Calculated properties

ordered Hf0.75Ti0.25Se2 (P-4m2, #115) by PBE => density 7.196 g/cm³, mean distance to the nearest neighbour 2.654 Å, lattice constant a 4.580 Å, lattice constant c 13.37 Å, mean distance from the Se site to its 2 nearest neighbours 2.654 Å
LaVGe3 (P6_3/mmc, #194) by PBE => density 6.934 g/cm³, mean distance to the nearest neighbour 2.670 Å, lattice constant a 6.308 Å, lattice constant c 5.666 Å, mean distance from the V site to its 6 nearest neighbours 2.546 Å [measured: a = 6.259, c = 5.699 Å (polycrystal, powder X-ray diffraction)]
HfSn2S5Se (P3m1, #156) by r2SCAN+D3(BJ) => density 5.199 g/cm³, mean distance to the nearest neighbour 2.575 Å, lattice constant a 3.672 Å, lattice constant c 17.92 Å, mean distance from the Hf site to its 6 nearest neighbours 2.546 Å
YSc3AlN5 (Cm, #8) by PBEsol => density 4.701 g/cm³, mean distance to the nearest neighbour 2.166 Å, lattice constant a 10.52 Å, lattice constant b 3.177 Å, lattice constant c 7.782 Å, β of the conventional cell 119.3 °
YNbO4 (P-1, #2) by PBEsol => density 5.587 g/cm³, mean distance to the nearest neighbour 1.981 Å, lattice constant a 5.256 Å, lattice constant b 7.421 Å, lattice constant c 7.558 Å, shortest distance from Nb to another atom 1.895 Å [measured: YNbO4 (β-fergusonite, C2/c): density 5.57 g/cm³ (calculated from cell)]
epsilon-FeSi-type NiSi, +1.5% uniaxial strain along [110] by PBE => density 6.225 g/cm³, mean distance to the nearest neighbour 2.369 Å, shortest distance from Si to its first shell of neighbours 2.359 Å, longest distance from Si to its first shell of neighbours 2.467 Å, mean transverse strain -0.551 % [measured: unstrained NiSi (B31 (MnP type), Pnma): density 5.86 g/cm³]
TiAl (Cmmm, #65) by r2SCAN => density 3.869 g/cm³, mean distance to the nearest neighbour 2.812 Å, lattice constant a 3.976 Å, lattice constant b 3.978 Å, lattice constant c 4.062 Å, mean distance from the Ti site to its 14 nearest neighbours 2.996 Å [measured: TiAl (P4/mmm): density 3.9 g/cm³]
InBN2 (Pmm2, #25) by r2SCAN+rVV10 => density 5.181 g/cm³, mean distance to the nearest neighbour 1.596 Å, lattice constant a 2.855 Å, lattice constant b 6.223 Å, lattice constant c 5.542 Å, mean distance from the In site to its 3 nearest neighbours 2.021 Å
PbTaCSn (P3m1) by rev-vdW-DF2 => density 10.16 g/cm³, mean distance to the nearest neighbour 2.386 Å, lattice constant a 3.354 Å, lattice constant c 26.13 Å, mean distance from the Ta site to its first shell of neighbours 2.052 Å
DyNiSb (F-43m) by LDA => density 9.517 g/cm³, mean distance to the nearest neighbour 2.689 Å, lattice constant a 6.209 Å, mean distance from the Dy site to its 4 nearest neighbours 2.689 Å [measured: a = 6.298 Å (MgAgAs type (half-Heusler))]
W7Co (Cmmm, #65) by PBEsol => density 18.41 g/cm³, mean distance to the nearest neighbour 2.684 Å, lattice constant a 6.240 Å, lattice constant b 8.825 Å, lattice constant c 4.408 Å, mean distance from the W site to its 8 nearest neighbours 2.702 Å
Ge2VSbS5 (P3m1) by rev-vdW-DF2 => density 4.351 g/cm³, mean distance to the nearest neighbour 2.579 Å, lattice constant a 3.749 Å, lattice constant c 15.00 Å, mean distance from the S site to its first shell of neighbours 2.625 Å